Computed values

Q: What does GGA-PBEsol give for KLiMnS₂ in I4̄m2 (remark: not the ground state)?
A: The volume is 21 Å³ per atom.

Task: estimate the PET-OMat-S (machine-learned potential) result for In₄Ga₂P₃As₃ in Cm (remark: without LO-TO splitting).
Answer: highest zone-center phonon 325 cm⁻¹

Task: estimate the r²SCAN result for BaCaCd₄Sb₄ in P2/m.
Answer: formation energy -0.6 eV per atom

Task: estimate the PBE+D3 result for demicheleite-(Br) (bismuth sulfide bromide) in Pnma (-1.5% biaxial strain in the (100) plane).
Answer: volume 28 Å³ per atom
In experiments on unstrained BiSBr (Pnma), the volume is 26.00 Å³/atom (diffraction).

Task: estimate the GGA-PBE result for L10 NiCu in P4/mmm (remark: doubtful: it includes the strain energy of another functional's geometry).
Answer: formation energy 0.1 eV per atom

Q: What does rSCAN give for InScO₃ in R3c (on the lattice of InGaO3)?
A: The calculated smallest direct gap is 4.033 eV.

Q: What does GGA-PBE give for Ga₂AlAs₂P in I4̄m2?
A: The formation energy is -0.4 eV per atom.

Q: What does SevenNet-0+D3(BJ) (machine-learned potential) give for wurtzite magnesium telluride?
A: The shear modulus (Hill average) is 8.66 GPa, the Young's modulus (Hill average) is 23.99 GPa, the elastic constant C11 is 44.71 GPa, the elastic constant C12 is 29.70 GPa, the elastic constant C13 is 27.47 GPa and the elastic constant C33 is 57.81 GPa.

Task: estimate the optB88-vdW result for MgCd₂Zn₂S₅ in R3m (remark: doubtful: it includes the strain energy of another functional's geometry).
Answer: formation energy -1.0 eV per atom

Task: estimate the r²SCAN result for titanium orthosilicate (TiSiO₄) in F4̄3m (at 2 GPa).
Answer: electron effective mass 3.61 electron masses

Task: estimate the GGA-PBE result for CoNi3W8 in Pm-3m.
Answer: density 14.67 g/cm³, mean distance to the nearest neighbour 2.494 Å, lattice constant a 5.779 Å and mean distance from the W site to its 4 nearest neighbours 2.503 Å

Q: What does GGA-PBE give for NiFe in P4/nmm (+2% biaxial strain in the (110) plane)?
A: The magnetic moment is 1.6 μB per atom.
Experiment gives unstrained Fe0.5Ni0.5 (alloy, Fm-3m) a saturation moment per atom of 1.65 μB (magnetisation).

Q: What does PW91 give for a sheet of GeBiInTe₄ (remark: doubtful: the gap is so narrow that the bands may be crossed or inverted)?
A: The calculated band gap is 0.0 eV.

Q: What does r2SCAN+rVV10 give for TiSnAs₂Se₂ in Imm2?
A: The density of states within about 0.2 eV of the Fermi level is 0.639 states/eV per atom.

Task: estimate the GGA-PBE result for GaAl in R3̄m.
Answer: volume 18 Å³ per atom

Task: estimate the WC result for TiNbN₂ in P4/mmm.
Answer: density of states within about 0.2 eV of the Fermi level 0.460 states/eV per atom and mean Fermi velocity 7.771 10⁵ m/s

Q: What does GGA-PBE give for silver copper sulfide (AgCuS) in Cmcm (-1.2% biaxial strain in the (010) plane)?
A: The lattice constant a is 3.926 Å, the lattice constant b is 6.906 Å, the lattice constant c is 8.367 Å, the density is 5.958 g/cm³, the mean distance to the nearest neighbour is 2.330 Å and the shortest distance from Ag to its first shell of neighbours is 2.440 Å.
In experiments on AgCuS (Cmcm), a = 4.06, b = 6.66, c = 7.99 Å (diffraction, on the paper's own axes). In experiments on unstrained AgCuS (stromeyerite, Cmcm), the density is 6.194 g/cm³ (X-ray density).

Task: estimate the PBE+D3(BJ) result for Zr₂SSe₂Te in P3m1 (+2% uniaxial strain along [1-100]).
Answer: density of states within about 0.4 eV of the Fermi level 0.447 states/eV per atom, energy relative to the unstrained cell 2.336 meV/atom and uniaxial stress, positive in tension 1.604 GPa

Task: estimate the GGA-PBE result for HZO (HfZrO₄) in Pc (+3% biaxial strain in the (001) plane).
Answer: lattice constant a 5.321 Å, lattice constant b 5.374 Å, lattice constant c 5.245 Å, density 7.528 g/cm³, mean distance to the nearest neighbour 2.130 Å and shortest distance from Zr to its first shell of neighbours 2.110 Å

Q: What does LDA give for a sheet of Nb₂S₃Se?
A: The density of states within about 0.2 eV of the Fermi level is 0.817 states/eV per atom.

Task: estimate the LDA+U result for BiMn₂ScO₆ in R3 (-1.6% biaxial strain in the (0001) plane).
Answer: magnetic moment 0.8 μB per atom

Task: estimate the GGA-PBEsol result for Cu₄InGa₃O₈ in P3̄m1 (+2% biaxial strain in the (10-10) plane).
Answer: lattice constant c 23.47 Å, density 6.179 g/cm³, mean distance to the nearest neighbour 1.911 Å, shortest distance from O to its first shell of neighbours 1.866 Å, longest distance from O to its first shell of neighbours 2.050 Å and strain normal to the (10-10) plane -1.751 %

Task: estimate the GGA-PBE result for SrSnTi₂Se₆ in P4/mmm (at 3 GPa).
Answer: lattice constant a 4.935 Å, lattice constant c 9.866 Å, density 5.362 g/cm³, mean distance to the nearest neighbour 2.667 Å, shortest distance from Sr to its first shell of neighbours 3.490 Å and longest distance from Sr to its first shell of neighbours 3.534 Å

Task: estimate the GGA-PBE result for MgCdZn₂O₄ in P3m1 (P3m1 order with 10% unlike pairs).
Answer: density 5.127 g/cm³, mean distance to the nearest neighbour 2.016 Å, lattice constant a 3.358 Å and lattice constant c 21.99 Å

Task: estimate the PBE+D3(BJ) result for MoSSe in P6̄m2.
Answer: lattice constant a 3.210 Å, lattice constant c 12.40 Å, density 6.211 g/cm³ and mean distance to the nearest neighbour 2.464 Å

Task: estimate the PBE+D3(BJ) result for VW2MoS8 in P3m1 (at 1 GPa).
Answer: density of states within about 0.4 eV of the Fermi level 0.156 states/eV per atom, spin polarisation near the Fermi level -23.05 % and largest spin moment on one atom 0.689 μB

Task: estimate the GGA-PBE result for TaCo₂Al in P4/mmm.
Answer: elastic constant C13 149.4 GPa, elastic constant C33 299.1 GPa, elastic constant C44 115.0 GPa, Drude plasma energy (mean over directions) 5.080 eV, Drude plasma energy (in the basal plane) 4.901 eV and Drude plasma energy (along c) 5.421 eV

Q: What does GGA-PBEsol give for InGa₂AlSe₆ in R3?
A: The formation energy is -0.5 eV per atom.

Q: What does GGA-PBE give for a sheet of TiZr₂S₆ (+2.4% uniaxial strain in its plane, at right angles to a shortest lattice vector)?
A: The ionization energy is 6.2 eV.

Q: What does GGA-PBEsol give for Mg₃Zn₄O₇ in Cm (Cm order with 52% unlike pairs)?
A: The formation energy is -2.0 eV per atom.

Q: What does PBEsol+SOC give for Heusler LiAg₂In?
A: The density of states within about 0.2 eV of the Fermi level is 0.268 states/eV per atom and the mean Fermi velocity is 12.56 10⁵ m/s.

Task: estimate the GGA-PBEsol result for CaSrO₄ in I422 (+3% uniaxial strain along [001]).
Answer: energy relative to the unstrained cell 7.488 meV/atom and uniaxial stress, positive in tension 6.447 GPa